DFT results

Task: estimate the DFT (r2SCAN) result for a (010)-oriented surface of orthorhombic Li2Ti2O5 (Ccc2, No. 37).
Answer: surface energy 0.35 J/m2

Task: estimate the r2SCANh result for triclinic Ag2HgSiSe2S2 (P1, No. 1).
Answer: magnetic moment per atom 0.00 μB per atom

Q: What does r2SCAN+rVV10 give for rhombohedral ZnCN2 (R-3m, No. 166)?
A: The cell volume per atom is 10.5 A^3/atom.
When ZnCN2 (I-42d) is measured, the volume is 13.16 Å³/atom (293 K, diffraction).

Task: estimate the DFT (r2SCAN) result for orthorhombic NaPbF3 (Pnma, No. 62).
Answer: shear modulus 21 GPa and tensile modulus 56 GPa

Q: What does DFT (r2SCAN) give for the (10-11) surface of Ca3BiO6 (R-3)?
A: The surface energy is 0.63 J/m2.

Task: estimate the DFT (r2SCAN) result for a (101)-oriented surface of orthorhombic La2GeAs (Cmcm, No. 63).
Answer: workfunction 3.08 eV

Q: What does an independent-particle absorption spectrum (r2SCAN, shifted to G0W0's gap) give for rosiaite-type CaSb2O6 (gap: G0W0, wavelength: 589, thickness: 500)?
A: The calculated absorption onset offset E_onset − Eg is 0.36 eV, the real refractive index (589 nm) is 1.78 and the optical anisotropy Δn (589 nm) is 0.061.

Task: estimate the r2SCAN+rVV10 result for a (001)-oriented surface of tetragonal Y5Bi4Te (I4/m, No. 87).
Answer: surface energy 0.65 J/m2

Task: estimate the rev-vdW-DF2 result for AuAsS (P21/m).
Answer: cell volume per atom 22.8 A^3/atom

Task: estimate the DFT (r2SCAN) result for defect chalcopyrite ZnGa2Se4.
Answer: density 5.10 g cm⁻³, energy above the convex hull of competing phases -27 meV/atom and cohesive energy of the solid 3.23 eV per atom
In experiments on it, the density is 5.21 g/cm³ (defect chalcopyrite, structure assignment uncertain).

Task: estimate the Meep, on r2SCAN+U with the gap of HSE06 result for orthorhombic BiMn2O2(PO4) (Pnma, No. 62).
Answer: extinction ratio of the wire-grid polariser at a wavelength of 365 nm 0.0 dB and transmission of the wire grid at 365 nm 96 %

Task: estimate the DFT (r2SCAN) result for tetragonal Ti2WB2 (P4/mbm, No. 127).
Answer: cell volume per atom 11.5 A^3/atom

Task: estimate the r2SCAN+U result for rhombohedral AlVO3 (R-3, No. 148).
Answer: minimum optical vibrational frequency 245 1/cm

Q: What does DFT (r2SCAN) give for tetragonal Zr5Co4Ni (P4/mmm, No. 123)?
A: The shear modulus is 57 GPa and the tensile modulus is 149 GPa.

Task: estimate the r2SCAN+rVV10 result for a (20-3)-oriented surface of monoclinic Hg8In (C2/m, No. 12).
Answer: surface energy 0.45 J/m2

Task: estimate the phonons alone in PBEsol, at 300 K result for orthorhombic K3In4Bi4 (Immm, No. 71).
Answer: electronic mean free path ℓ at T = 300 K 6.6 nm

Task: estimate the DFT (r2SCAN) result for orthorhombic GaAlO3 (Pna2_1, No. 33).
Answer: density 5.00 g cm⁻³, energy above the convex hull of competing phases 27 meV/atom and cohesive energy of the solid 5.66 eV per atom

Task: estimate the DFT (r2SCAN) result for AlB2-type TiB2 (P6/mmm, No. 191).
Answer: density 4.52 g cm⁻³, energy above the convex hull of competing phases -258 meV/atom, cohesive energy of the solid 6.80 eV per atom and electronic DOS g(EF) 0.12 per eV per atom
In the lab, it shows a density of 4.5 g/cm³ (pore-free) and a cohesive energy of 445 kcal/mol (derived from formation enthalpy at 298 K).

Q: What does r2SCAN, of the electrons alone, at long wavelengths give for trigonal Sc2TeO6 (P321, No. 150)?
A: The Δn is 0.056 and the optical refractive index is 2.015.

Task: estimate the DFT-PBEsol result for tetragonal CaY2O2 (I4/mmm, No. 139).
Answer: bulk elastic modulus 42 GPa

Task: estimate the r2SCAN+D4 result for a (100)-oriented surface of monoclinic SbAs3Te6 (Cm, No. 8).
Answer: surface energy 0.17 J/m2

Task: estimate the DFT (r2SCAN) result for Cu3Cr3Te8 (R-3m).
Answer: formation enthalpy -0.29 eV per atom

Q: What does hybrid DFT (HSE06) give for tetragonal BeCdGe2P4 (I-4, No. 82)?
A: The calculated Eg (direct) is 2.03 eV.

Task: estimate the r2SCAN+rVV10, from the Fermi surface result for monoclinic Cs2Sb3Te6 (C2/m, No. 12).
Answer: mean plasma frequency 1.87 eV

Q: What does Meep, on r2SCAN give for tetragonal Pr5Os2Ag (I4/mcm, No. 140)?
A: The contrast for dense lines and spaces on the mask is 93.1 % and the two-pitch best-focus delta of the mask is 12.4 nm.

Q: What does r2SCAN+U give for NiGeTeO6 (P42nm)?
A: The calculated Eg (direct) is 1.77 eV.

Task: estimate the r2SCAN+D4 result for tetragonal LiZrAs (P4/nmm, No. 129).
Answer: bulk elastic modulus 92 GPa

Q: What does DFT (r2SCAN) give for hexagonal Hf6IrSb2 (P-62m, No. 189)?
A: The density is 13.19 g cm⁻³, the energy above the convex hull of competing phases is -49 meV/atom, the cohesive energy of the solid is 6.27 eV per atom and the electronic DOS g(EF) is 0.50 per eV per atom.

Task: estimate the AMSET without the carriers' screening of phonons (r2SCAN's bands fitted to HSE06's, with spin-orbit coupling) result for Mg4Te3Se (P-4m2).
Answer: n-type carrier mobility at 300 K computed with AMSET 185 cm²/Vs, AMSET power factor at 300 K and optimal electron doping 2.1 μW/(cm K²), AMSET thermopower at n = 10¹⁹ cm⁻³ and T = 300 K -125 μV/K, peak dimensionless figure of merit for electron carriers at 300 K with an assumed phonon thermal conductivity κph 0.06, μe (AMSET, 300 K, second-best axis) 183 cm²/Vs and inverse electron lifetime due to polar phonons in the impurity-free crystal at 300 K 38.2 per ps

Task: estimate the DFT (r2SCAN) result for orthorhombic Mg2ZnTe3 (Cmc2_1, No. 36).
Answer: calculated Kane energy at the minimum direct band gap 13.43 eV

Q: What does hybrid DFT (HSE06) give for monoclinic ZrTaO4 (C2/m, No. 12)?
A: The calculated Eg (direct) is 1.17 eV, the density is 7.63 g cm⁻³ and the energy above the convex hull of competing phases is 93 meV/atom.

Q: What does DFT (r2SCAN) give for tetragonal MgZrAl2 (P4/mmm, No. 123)?
A: The magnetic moment per atom is 0.00 μB per atom.